DFT results

Crystal  Symmetry  Case  Method  Remark  Result  experiment
K2Li2Cd2Se3S  C2  -  r2SCAN+D3(BJ)  -  calculated smallest direct gap 2.123 eV  -
β-TeO3  -  under uniaxial strain of +1.6% in the [0001] direction  r2SCAN  -  volume 11.5 Å³/atom  unstrained TeO3 (R-3c): volume 11.27 Å³/atom (diffraction)
BaGeF  R-3m  -  PBEsol  -  bulk modulus 54 GPa  -
rhombohedral Sr2PdZn  R3m  -  LDA  -  volume 30.1 Å³/atom  -
monoclinic Li2MgSnSe2Te2  C2  -  r2SCAN+rVV10  doubtful  hole mass (harmonic mean over directions) 0.643 m_e  -
tetragonal CdMnP  P4/nmm  -  r2SCAN+rVV10  -  net moment 1.28 μB/atom  -
trigonal TaZr2SiC4  P3m1  P = 4.5 GPa  PBEsol  without LO-TO splitting  top optical phonon 794 cm-1  -
CaScS2  R-3m  -  PBEsol  -  elastic Debye temperature 513.8 K  -
2H-SiC  -  shear strain of +1.5% between the [1-100] and [11-20] directions  r2SCAN  -  energy relative to the unstrained cell 1.549 meV/atom; shear stress 3.201 GPa  -
InRuAs  P-62m  -  MACE-MPA-0 (machine-learned potential)  -  lowest optical phonon at the zone centre (negative if imaginary) -59.10 cm⁻¹  -
hexagonal LaAgPb  P63mc  -  HSE06  without LO-TO splitting  top optical phonon 138 cm-1  -
monoclinic ScGa2AlN4  P2/m  -  PET-OMAD-S (machine-learned potential)  -  bulk modulus 215 GPa  -